DFT results

1. MgBe7Sn8As16 (space group I-4): r2SCANh magnetic moment 0.00 μB/atom
2. NbRuB (space group Cmcm): DFT (r2SCAN) heat of formation -0.46 eV per atom
3. β-CdP₂, missing Cd atom: the study of a defect in DD-RSH-CAM (with r2SCAN's lattice and size correction) DD-RSH-CAM donor transition level below the conduction band minimum 1.92 eV, defect acceptor ionization energy EA − EV from DD-RSH-CAM 0.62 eV, min(ET − EV, EC − ET) for the deepest defect level in DD-RSH-CAM 0.89 eV
4. PdTe2 (space group P-3m1): optB86b-vdW average volume per atom 24.6 Å^3/atom; vs experiment: volume 23.90 Å³/atom (113 K, diffraction)
5. Tb₃MgIn₂ (space group P3̄m1): r2SCAN+rVV10 crystallographic density Dx 7.73 g cm⁻³, energy relative to competing phases 16 meV atom⁻¹, electronic DOS g(EF) 0.59 per eV per atom
6. CsLaZnTe₃ (space group Cmcm): HSE06+D3 calculated bandgap energy 2.12 eV; vs experiment: band gap 2.12 eV (orthorhombic, approximate)
7. NdAg₃Te₃ (space group R3̄): r2SCAN+rVV10 elastic shear modulus 14 GPa, tensile modulus 38 GPa
8. LaAlTeO₆ (space group P3̄1c): HSE06 (on a learned potential's structures, which DFT didn't relax again where its forces were small, with any size correction from that potential's own relaxations, and in HSE06's lattice) (remark: here with no correction for the supercell's size) HSE06 hybrid-functional 3D percolation barrier for oxygen vacancy hopping 2.92 eV
9. Hf₅N₄(101̄10) slab (space group R3̄m): DFT (r2SCAN) (remark: on (1 0 −1 10), next to Hf) DFT-r2SCAN energy of side-by-side H₂O dissociation products -3.36 eV
10. La₅Si₂Bi₂ (space group Cmce): r2SCAN+rVV10 elastic shear modulus 22 GPa, tensile modulus 58 GPa
11. CaIn₅O₈(100) slab (space group F4̄3m): DFT (r2SCAN) γ_surf 0.72 J/m²
12. CrIr₃ (space group Pm3̄m): a learned potential lowest two-atom swap energy from a machine-learned potential (MLIP-relaxed cells, no DFT relaxation) 0.95 eV, lowest alternative site-ordering energy with the crystal as zero, by MLIP on cells optimised with the MLIP and not DFT (smallest cells, or any cell when clearly below zero) 48 meV atom⁻¹
13. C₂O₂N₂Br₂ (space group P2₁/c): hybrid DFT (HSE06) calculated bandgap energy 3.56 eV
14. LuScO₃ (space group P6₃cm), neutral missing O atom, O-rich: DFT (r2SCAN) defect formation energy 6.68 eV
15. Zr₃Zn (space group I4/mmm): DFT (PBEsol) elastic shear modulus 39 GPa, tensile modulus 105 GPa
16. Al₂CTe (space group I4̄2d): r2SCAN+rVV10 elastic shear modulus 60 GPa, tensile modulus 148 GPa